Computed values

formula, space group, system, theory, remark, result, experiment
manganese(II) orthosilicate, No. 62, -, PBEsol, -, a 10.447 Å; lattice constant b 6.212 Å; c lattice constant 4.878 Å, "a = 10.599, b = 6.253, c = 4.901 Å (neutron powder diffraction, on the paper's own axes)"
hexagonal La2O3, P-3m1, -, r2SCAN+rVV10, -, a 3.929 Å; c lattice constant 6.075 Å, "a = 3.937, c = 6.13 Å (hexagonal)"
SrBi2O6, P-31m, -, HSE06+D3, -, calculated Eg^dir 3.15 eV, -
PrCOB, No. 8, -, B3LYP, -, volume per atom 13.2 Å³ per atom, "volume 13.05 Å³/atom (296 K, diffraction)"
fluorite-type AuGa2, -, -, OFR2, -, shear modulus (isotropic average) 17.6 GPa; effective isotropic Young modulus Y 49.9 GPa; ν (polycrystalline) 0.417; stiffness matrix element C11 115 GPa; stiffness matrix element C12 92.4 GPa; stiffness matrix element C13 92.4 GPa, -
hcp holmium, No. 194, -, LDA, -, shear modulus (isotropic average) 28.1 GPa; effective isotropic Young modulus Y 70.4 GPa; ν (polycrystalline) 0.253; stiffness matrix element C11 83.6 GPa; stiffness matrix element C12 25.0 GPa; stiffness matrix element C13 28.7 GPa, "shear modulus 26.3 GPa (CRC handbook value), Young's modulus 66.9 GPa (polycrystal, 298 K), Poisson's ratio 0.237 (hcp), C11 77.2 GPa (hcp, 300 K), C12 24.8 GPa (hcp, single crystal, 300 K), C13 21 GPa (single crystal)"
CaGeO3 perovskite, Pnma, -, vdW-DF-cx, -, a 5.309 Å; lattice constant b 7.466 Å; c lattice constant 5.270 Å, "a = 5.261, b = 5.27, c = 7.447 Å (orthorhombic GdFeO3-type perovskite, single crystal, 300 K, Pbnm setting, single-crystal X-ray diffraction, on the paper's own axes)"
tetragonal yttrium orthophosphate, -, on the r2SCAN structure, "G0W0 from r2SCAN, plus r2SCAN's shift by spin-orbit coupling", -, calculated E_gap 9.25 eV, "optical gap 8.55 eV (powder, 7 K, exciton peak in VUV luminescence excitation spectrum)"
α-scandium, -, -, HSE06, -, shear modulus (isotropic average) 41.2 GPa; effective isotropic Young modulus Y 100 GPa; ν (polycrystalline) 0.219; stiffness matrix element C11 115 GPa; stiffness matrix element C12 46.4 GPa; stiffness matrix element C13 18.0 GPa, "shear modulus 29.1 GPa (hexagonal), Young's modulus 74.4 GPa (α, 300 K), Poisson's ratio 0.279 (polycrystal, 295 K), C11 99.3 GPa (single crystal), C12 44.8 GPa (single crystal, 300 K), C13 29.4 GPa (α, close-packed hexagonal, single crystal, 300 K)"
CsCl-type caesium bromide, -, -, vdW-DF2, -, calculated E_gap 4.00 eV, band gap 7.3 eV
Mn3Sn, No. 194, -, vdW-DF-cx, -, a 5.415 Å; c lattice constant 4.312 Å, "a = 5.676, c = 4.531 Å (Powder XRD of crushed crystals)"
palladium monohydride, No. 225, -, HSEsol, -, shear modulus (isotropic average) 49.9 GPa; effective isotropic Young modulus Y 139 GPa; ν (polycrystalline) 0.389; stiffness matrix element C11 246 GPa; stiffness matrix element C12 190 GPa; stiffness matrix element C13 190 GPa, -
strontium dinitrate, No. 205, -, HSE06+D3, -, formation energy -1.15 eV/atom, formation enthalpy -978.2 kJ/mol (298 K)
KCu3S2, No. 12, -, r2SCAN-L, -, a 14.559 Å; lattice constant b 3.890 Å; c lattice constant 8.262 Å; angle between the a and c axes 113.50 °, "a = 14.773, b = 3.946, c = 8.182 Å (single crystal, X-ray diffraction, on the paper's own axes)"
zinc blende boron monophosphide, No. 216, -, PBE+D3, -, transverse optical phonon frequency at the Γ point 822 cm⁻¹, "zone-centre TO phonon 799 cm⁻¹ (zincblende, 298 K, Raman scattering)"
lanthanum oxytelluride, No. 139, -, vdW-DF2, -, formation energy -3.25 eV/atom, -
CsInTe2, No. 15, -, r2SCAN, -, cohesive energy (Ec) 2.84 eV/atom, -
CaSnSiO5, No. 15, -, vdW-DF3-opt2, -, volume per atom 12.3 Å³ per atom, volume 12.17 Å³/atom (diffraction)
Tl3AsS4, Pnma, -, r2SCAN+D3, D3 may have made this false, calculated Eg^dir 1.98 eV, band gap 1.8 eV
silver tungsten oxide, No. 34, -, PBEsol, -, formation energy -1.26 eV/atom, Ag2WO4 (phase not stated): formation enthalpy -221.2 kcal/mol (298 K)
tetragonal thallium monoselenide, -, -, r2SCAN0, -, formation energy -0.43 eV/atom, formation enthalpy -14.57 kcal/mol (298 K)
gadolinium lithium fluoride, No. 88, on the r2SCAN structure, PBEsol, "on the structure from r²SCAN, of the electrons alone, at long wavelengths", refractive index 1.57; optical birefringence 0.0488, -
caesium arsenide, No. 185, -, vdW-DF-cx, -, calculated E_gap 0.14 eV, -
Ru3Sn7, Im-3m, -, HSEsol, -, formation energy -0.31 eV/atom, -